Calculated properties

We ran r²SCAN on Mg₃Cu₂Zn₂P₄ (space group P-3m1) (uniaxial [11-20] strain of -0.8%) and found that its average DOS within approximately ±0.4 eV of the Fermi level is 0.051 states/eV per atom, its E(ε) − E(0) is 0.428 meV/atom and its uniaxial stress (tension positive) is -1.086 GPa. We ran SCAN+rVV10 on Sc₃Pt₂Ga (space group Immm) ((010) in-plane biaxial strain of -0.5%) and found that its average DOS within approximately ±0.2 eV of the Fermi level is 0.517 states/eV per atom. We ran r²SCAN on CrFe₅Si₂ (space group I4/mmm) (same cell size and shape as CrFe₅Al₂) (remark: doubtful: the cell isn't fully relaxed) and found that its calculated band gap is 0.0 eV. We ran PBEsol on Ba₄SbAsBr₂ (space group I-4m2) and found that its wavenumber of the lowest-lying optical phonon at the Brillouin zone centre (negative if imaginary) is 44.07 cm^-1. When Lu₂NiO₄ (space group Fmmm) is calculated with PBEsol, the net magnetization is 0.0 μ_B/atom. We ran PBEsol on CaLaRh₄Ge₄ (space group P4/mmm) and found that its C33 is 179.0 GPa, its C44 is 66.07 GPa, its isotropic Poisson ratio (VRH) is 0.274, its aggregate compressional wave velocity V_P is 5.096 km/s, its isotropic aggregate V_S is 2.843 km/s and its Debye temperature Θ_D from the average sound velocity is 360.4 K. We ran PBEsol on Cu6Se (space group R-3m) (on the lattice of Pd6Se) and found that its average DOS within approximately ±0.2 eV of the Fermi level is 0.258 states/eV per atom. When C₁₀H₈I₂N₂Ni (space group C2/c) is calculated with rVV10 (remark: doubtful), the m_e* is 3.17 mₑ. We ran MACE-MPA-0+D3(BJ) (machine-learned potential) on CsNaZnS₂ (space group C2/c) (uniaxial ε_[100] = +3%, ε_⊥ = 0) and found that its E(ε) − E(0) is 2.842 meV/atom and its uniaxial stress (tension positive) is 1.146 GPa. When Ga₂Al₅P₇ (space group R3m) (uniaxial [11-20] strain of -1%) is calculated with r²SCAN, the V/N is 20 A^3/atom. When W2MoSe4Te2 (space group P3m1) is calculated with TASK, the m_e* is 0.44 mₑ. When TiFeIrZn (space group F-43m) (spins up-up-down-down) is calculated with r²SCAN, the net magnetization is 0.0 μ_B/atom. When KV₂S₂O (space group P4/mmm) (+1.6% biaxial strain parallel to (001), zero out-of-plane strain) is calculated with PET-OMat-S (machine-learned potential), the E(ε) − E(0) is 6.618 meV/atom and the mean in-plane normal stress in the tension-positive convention is 3.362 GPa. We ran r²SCAN on LiBa2AuAs2 (space group P-6m2) and found that its average DOS within approximately ±0.2 eV of the Fermi level is 0.024 states/eV per atom, its G_Hill is 31.56 GPa, its Hill-averaged Young's modulus is 77.55 GPa, its C11 is 101.5 GPa, its C12 is 30.77 GPa and its C13 is 24.43 GPa. Experimentally, GeO2 (rutile-type, P42/mnm) has a highest zone-centre phonon of 873 cm⁻¹ (300 K, micro-Raman spectroscopy). When alpha-cristobalite GeO₂ is calculated with PBEsol (remark: without LO-TO splitting), the highest Γ-point phonon frequency is 909 cm^-1. When TlInB₂O₆ (space group R-3) ((11-20) in-plane biaxial strain of -3%) is calculated with HSE06@PBE, the calculated band gap is 3.3 eV. We ran HSEsol on Zr3AlN (space group Cmcm) and found that its average DOS within approximately ±0.2 eV of the Fermi level is 0.398 states/eV per atom. When Sn6H18F2N2Pd (space group C2/m) (at 3 GPa) is calculated with HSE06, the calculated band gap is 2.7 eV. When KPrS₂ (space group R-3m) is calculated with r²SCAN, the spin polarization P close to the Fermi level is 100 % and the max. atomic spin moment m_s is 1.897 μ_B. We ran rev-vdW-DF2 on K₂Li₂HfS₄ (space group C2/m) (remark: doubtful) and found that its m_e* is 0.54 mₑ. When WNi₃ (space group P4/mmm) is calculated with r²SCAN, the formation energy is 0.1 eV per atom. We ran MACE-MPA-0 (machine-learned potential) on MoMn₃ (space group Cmcm) and found that its formation energy is 0.1 eV per atom. We ran PBEsol on CdCu2O3 (space group Cmmm) (remark: without LO-TO splitting) and found that its highest Γ-point phonon frequency is 614 cm^-1. When C₂I₄O₂Pt₂ (space group C2/c) is calculated with r2SCAN0, the calculated direct gap E_g,dir is 3.619 eV.